How well do first-principles methods describe C6H16Cu2F4N2O6P2 (P21/c)?

Volume
- calculated, r²SCAN+rVV10: 9.09 Å³/atom
- lab: 9.35 Å³/atom (120 K, diffraction)